Simulation summary

Q: What does r2SCAN give for trigonal KGd5S6 (P-3m1)?
A: The mean atomic volume is 23.2 Å³/atom.

Q: What does r2SCAN+U give for Fe3V3Mo2O18 (P21/m)?
A: The mean atomic volume is 19.1 Å³/atom.

Q: What does r2SCAN give for cubic Mn8Ni5Rh3 (Pm-3m)?
A: The mean atomic volume is 13.1 Å³/atom.

Q: What does r2SCAN+U give for triclinic Th8Mo4O15(O2)(PO4)8 (P1)?
A: The mean atomic volume is 19.0 Å³/atom.

Q: What does r2SCAN give for orthorhombic CsHgSbSe3 (Cmcm)?
A: The mean atomic volume is 32.1 Å³/atom.

Q: What does r2SCAN give for orthorhombic Li2FeH7 (Fmm2)?
A: The mean atomic volume is 7.5 Å³/atom.

Q: What does r2SCAN+U give for CuNiO(SO4) (P-1)?
A: The mean atomic volume is 11.7 Å³/atom.

Task: estimate the r2SCAN result for tetragonal dicobalt boride (I4/mcm).
Answer: mean atomic volume 8.6 Å³/atom
When it is measured, the volume is 8.85 Å³/atom (diffraction).

Q: What does r2SCAN give for elpasolite Cs2NaEuF6?
A: The mean atomic volume is 18.9 Å³/atom.

Task: estimate the r2SCAN result for triclinic Cd3Sb5O14 (P1).
Answer: mean atomic volume 13.0 Å³/atom

Task: estimate the r2SCAN+U result for HgNbO3 (R-3).
Answer: mean atomic volume 21.3 Å³/atom

Q: What does PBE give for cubic Li2MgGa (Fm-3m)?
A: The mean atomic volume is 16.8 Å³/atom.

Q: What does r2SCAN+rVV10 give for tetragonal Li5Yb2PbBi2 (I4mm)?
A: The mean atomic volume is 22.4 Å³/atom.

Task: estimate the r2SCAN result for orthorhombic MoBeB (Cmcm).
Answer: mean atomic volume 10.2 Å³/atom

Q: What does rev-vdW-DF2 give for pyrite-type magnesium ditelluride?
A: The mean atomic volume is 29.4 Å³/atom.
In experiments on it, the volume is 28.89 Å³/atom (diffraction).

Q: What does r2SCAN+rVV10 give for hexagonal silver bismuth diselenide (P63mc)?
A: The mean atomic volume is 24.6 Å³/atom.
In the lab, AgBiSe2 (R-3m) shows a volume of 24.77 Å³/atom (diffraction).

Q: What does r2SCAN give for orthorhombic KLi2As (Pmmn)?
A: The mean atomic volume is 23.3 Å³/atom.

Task: estimate the r2SCAN result for Sc2Sb (P4/nmm).
Answer: mean atomic volume 23.2 Å³/atom
In the lab, it shows a volume of 23.09 Å³/atom (293 K, diffraction).

Task: estimate the r2SCAN+rVV10 result for rhombohedral lutetium oxide chloride (R-3m).
Answer: mean atomic volume 18.2 Å³/atom

Q: What does PBE give for tetragonal CeCo4B4 (P42/nmc)?
A: The mean atomic volume is 9.9 Å³/atom.
Experiment gives it a volume of 10.04 Å³/atom (diffraction).

Task: estimate the r2SCAN result for Cs2TeF6 (R3m).
Answer: mean atomic volume 23.1 Å³/atom

Task: estimate the r2SCAN result for hexagonal lithium magnesium borate (P-6).
Answer: mean atomic volume 9.4 Å³/atom

Task: estimate the r2SCAN+rVV10 result for monoclinic LiAgPdI6 (C2).
Answer: mean atomic volume 31.8 Å³/atom

Task: estimate the r2SCAN+U result for monoclinic HgBe2CrF6 (C2/m).
Answer: mean atomic volume 14.8 Å³/atom